Simulation summary

Formula  Symmetry  Case  Method  Remark  Volume per atom [Å^3/atom]  lab value
PtNiCu₂Al₄  Pmmm, #47  ε_biax = +2% in the (001) plane  r2SCAN  -  13.2  -
cubic strontium titanate  -  at p = 2 GPa  WC  -  11.7  SrTiO3 (Pm-3m) at ambient pressure: volume = 11.91 Å³/atom (diffraction)
Li₂TaNbO₆  R3, #146  ε_biax = +2% in the (0001) plane  PBE  -  11.9  -
ordered MgSe₀.₂₅Te₀.₇₅  P3m1, #156  ε_biax = +0.75% in the (0001) plane  PBE  -  32.8  -
ordered Si₀.₅Ge₀.₃Sn₀.₂  R3m, #160  [0001] axis strained uniaxially by +1.2%  LDA  -  22.9  -
Co₃NiSi₈  Pm3̄m, #221  -  PET-OMAD-S (machine-learned potential)  -  12.6  -
3R-MoSSe  -  [112̄0] axis strained uniaxially by +2%  SevenNet-l3i5+D3(BJ) (machine-learned potential)  -  18.4  -
cubic CsO₄Cl  -  ε_biax = +2.4% in the (001) plane  PET-MAD-S 1.6 (machine-learned potential)  -  21.0  unstrained CsO4Cl (F-43m): volume = 21.01 Å³/atom (diffraction)
WSSe  P3̄m1, #164  ε_biax = +2% in the (0001) plane  PET-MAD-S 1.6+D3(BJ) (machine-learned potential)  -  19.9  -
ZnBi₂O₆  P4₂/mnm, #136  ε_biax = +2% in the (001) plane  PET-OMat-S (machine-learned potential)  -  13.9  -
rock-salt TiC  Fm-3m  -  PBE  -  10.2  volume = 10.13 Å³/atom (diffraction)
V₂TaMoO₈  Cmmm, #65  [100] axis strained uniaxially by -1.5%  SevenNet-l3i5 (machine-learned potential)  -  11.4  -
MoPF  P6̄m2, #187  -  rev-vdW-DF2  -  14.9  -
rutile-type ruthenium dioxide  -  -  PBEsol  -  10.3  volume = 10.46 Å³/atom (diffraction)
Mo₃Ni  Pm3̄m, #221  -  PBE  -  14.6  -
PbCd₆HgSe₈  Pm, #6  ε_biax = +1% in the (001) plane  PBEsol  -  29.8  -
Li₇Pb₂  Cmmm, #65  -  PET-OMat-S (machine-learned potential)  -  18.6  Li7Pb2 (P-3m1): volume = 18.66 Å³/atom (diffraction)
Cd₂HgSe₃  I4̄m2, #119  -  PET-OMat-S (machine-learned potential)  -  30.2  -
Na₆S₅O  P31m, #157  ε_biax = -1.5% in the (0001) plane  r2SCAN  -  20.5  -
TaWGa6  C2/m  -  SevenNet-l3i5 (machine-learned potential)  -  15.5  -
gallium-II  I4̄3d, #220  ε_biax = -1% in the (111) plane  PET-OMAD-S (machine-learned potential)  -  17.8  unstrained Ga (Cmcm): volume = 18.63 Å³/atom (220 K, diffraction)
tetragonal perovskite lead titanate  -  [001] axis strained uniaxially by -0.75%  SevenNet-0 (machine-learned potential)  -  14.2  unstrained PbTiO3 (P4mm): volume = 12.68 Å³/atom (298 K, diffraction)
Sc3Ga2Al3N8  Pm  -  MACE-MPA-0 (machine-learned potential)  -  12.3  -
Ag₃Zn₃Ge₂  Pmm2, #25  ε_biax = +1.6% in the (001) plane  PBE  -  17.4  -
ordered MoSe₁.₅Te₀.₅  P3m1, #156  ε_biax = +1.5% in the (0001) plane  PET-OMat-S+D3(BJ) (machine-learned potential)  -  21.3  -
silicon disulfide  P6₃/mmc, #194  -  PBE  -  39.2  SiS2 (I-42d): volume = 21.34 Å³/atom (diffraction)
CrMoN₂  P3̄m1, #164  ε_biax = +0.5% in the (101̄0) plane  PBE  doubtful  9.2  -
ordered CoGe₀.₂₅Si₀.₇₅  R3, #146  ε_biax = +1.5% in the (0001) plane  GFN1-xTB (tight binding)  -  11.7  -
Mg₄GeSiO₈  P3m1, #156  [0001] axis strained uniaxially by -1.6%  PBEsol  -  10.7  -
Na₆GeTe  Pmmm, #47  -  PET-OMAD-S (machine-learned potential)  -  37.4  -
WMoO6  P4/nmm  -  PBEsol  -  13.9  -
R8 Si  R-3  -1% biaxial strain in the (0001) plane  PET-MAD-S 1.6 (machine-learned potential)  -  17.9  unstrained Si (Fd-3m): volume = 20.02 Å³/atom (298 K, diffraction)